Computed values

Crystal & Space group & System & Method & V/N [Å³/atom] & experiment \\
\hline
La$_4$Co$_2$Cu & R$\bar{3}$m & - & MACE-MPA-0 (machine-learned potential) & 24.9 & - \\
Al$_2$W$_2$O$_7$ & C2/m & at p = 10 GPa & hybrid DFT (HSE06) & 10.2 & - \\
SiS$_2$ & Pa$\bar{3}$ & - & r2SCAN+D3(BJ) & 15.4 & SiS2 (I-42d): volume = 21.34 Å³/atom (diffraction) \\
ordered MgSe$_{0.125}$Te$_{0.875}$ & Fmm2 & biaxially strained by +0.75% in the (100) plane & DFT (r2SCAN) & 32.9 & - \\